Task: estimate the DFT (PBEsol) result for orthorhombic InGaSb₂ [Ima2, No. 46].
Answer: volume per atom 32 Å^3/atom

Task: estimate the PBE+D3(BJ) result for monoclinic BiTe₂ [C2/m, No. 12].
Answer: volume per atom 33 Å^3/atom

Q: What does PET-OMAD-S (machine-learned potential) give for Au4InSb [R3]?
A: The volume per atom is 20 Å^3/atom.

Task: estimate the DFT (PBE) result for tetragonal Pb₂TiZrO₆ [P4/mmm, No. 123].
Answer: volume per atom 14 Å^3/atom

Task: estimate the MACE-MPA-0 (machine-learned potential) result for rhombohedral NaLiTa₂O₆ [R3, No. 146] (under uniaxial strain of -0.75% in the [0001] direction).
Answer: volume per atom 12 Å^3/atom

Task: estimate the DFT (PBEsol) result for orthorhombic MnPdF₄ [Cmmm, No. 65].
Answer: volume per atom 13 Å^3/atom

Task: estimate the r2SCAN meta-GGA result for cubic Ag₃Zn [Pm3̄m, No. 221].
Answer: volume per atom 17 Å^3/atom

Task: estimate the DFT (PBEsol) result for cubic perovskite SrNbO₃.
Answer: volume per atom 13 Å^3/atom
When SrNbO3 (Pnma) is measured, the volume is 13.07 Å³/atom (diffraction).

Task: estimate the DFT-LDA result for CuAl [Pm-3m].
Answer: volume per atom 13 Å^3/atom
When CuAl (C2/m) is measured, the volume is 14.03 Å³/atom (diffraction).

Task: estimate the DFT-LDA result for rhombohedral AgIn [R3̄m, No. 166] (biaxial ε∥ = +3%, (0001) plane).
Answer: volume per atom 20 Å^3/atom

Task: estimate the MACE-MPA-0 (machine-learned potential) result for monoclinic TaNbS₅ [P2/m, No. 10].
Answer: volume per atom 27 Å^3/atom

Task: estimate the PET-MAD-S 1.6+D3(BJ) (machine-learned potential) result for tetragonal Ca₄ZnO₅ [I4/mmm, No. 139] (under uniaxial strain of -1.5% in the [001] direction).
Answer: volume per atom 13 Å^3/atom

Task: estimate the DFT (PBEsol) result for orthorhombic MgCd₃S₂Se₂ [Amm2, No. 38] (biaxial ε∥ = +1.2%, (010) plane).
Answer: volume per atom 26 Å^3/atom

Q: What does DFT (PBEsol) give for LaMn2Li3 [P6/mmm] (-2.4% uniaxial strain along [1-100])?
A: The volume per atom is 19 Å^3/atom.

Q: What does PBE+U give for triclinic Li₄Ti₃Cr₂O₁₂ [P1̄, No. 2]?
A: The volume per atom is 10 Å^3/atom.

Q: What does DFT (PBEsol) give for orthorhombic CuGaO₂ [Cmc2₁, No. 36] (at p = 7.5 GPa)?
A: The volume per atom is 11 Å^3/atom.
In experiments on CuGaO2 (R-3m) at ambient pressure, the volume is 11.32 Å³/atom (diffraction).

Q: What does MACE-MPA-0 (machine-learned potential) give for ZnWO3 [R-3c] (remark: doubtful: it relaxed to a cell whose proportions differ from the given one's by over 8%)?
A: The volume per atom is 12 Å^3/atom.

Task: estimate the PET-OMat-S+D3(BJ) (machine-learned potential) result for rhombohedral Sb₄SeTe₅ [R3̄m, No. 166].
Answer: volume per atom 31 Å^3/atom

Task: estimate the vdW-DF-cx result for hexagonal Ni₂PI [P6̄m2, No. 187].
Answer: volume per atom 17 Å^3/atom

Task: estimate the PET-MAD-S 1.6 (machine-learned potential) result for tetragonal MoAlN [P4/nmm, No. 129].
Answer: volume per atom 12 Å^3/atom

Task: estimate the PBE+D3(BJ) result for β-InSe [P63/mmc].
Answer: volume per atom 30 Å^3/atom

Q: What does DFT-LDA give for hexagonal MnTe [P6₃/mmc, No. 194]?
A: The volume per atom is 18 Å^3/atom.
Experiment gives MnTe (Fm-3m) a volume of 26.73 Å³/atom (diffraction).

Q: What does PET-OMat-S (machine-learned potential) give for rhombohedral Hf₂Zr₃C₅ [R3̄m, No. 166] (biaxial ε∥ = -0.5%, (101̄0) plane)?
A: The volume per atom is 13 Å^3/atom.

Task: estimate the DFT (PBE) result for hexagonal ZrN [P6₃/mmc, No. 194].
Answer: volume per atom 12 Å^3/atom
In experiments on ZrN (Fm-3m), the volume is 11.99 Å³/atom (diffraction).

Q: What does MACE-MPA-0 (machine-learned potential) give for cubic KSrNbSbO₆ [F4̄3m, No. 216]?
A: The volume per atom is 14 Å^3/atom.

Task: estimate the SevenNet-0+D3(BJ) (machine-learned potential) result for Mg2TiSiO6 [R3].
Answer: volume per atom 10 Å^3/atom

Task: estimate the DFT (PBEsol) result for mullite-type Bi₂Al₄O₉ (biaxial ε∥ = -0.75%, (001) plane).
Answer: volume per atom 12 Å^3/atom
Measurements on unstrained Bi2Al4O9 (Pbam) find a volume of 11.91 Å³/atom (300 K, diffraction).

Task: estimate the EAM (force field) result for cubic Ag [Fm3̄m, No. 225].
Answer: volume per atom 17 Å^3/atom
When it is measured, the volume is 17.06 Å³/atom (diffraction).

Q: What does Stillinger-Weber (force field) give for CdZnS2 [P3m1]?
A: The volume per atom is 22 Å^3/atom.

Q: What does DFT-LDA give for trigonal SnGe₆Pb [P3m1, No. 156]?
A: The volume per atom is 26 Å^3/atom.

Q: What does PET-OMat-S (machine-learned potential) give for scheelite YNbO₄ (at p = 5 GPa)?
A: The volume per atom is 12 Å^3/atom.
In the lab, YNbO4 (C2/c) at ambient pressure shows a volume of 12.22 Å³/atom (diffraction).

Task: estimate the r2SCAN meta-GGA result for orthorhombic TiMo [Pmm2, No. 25].
Answer: volume per atom 16 Å^3/atom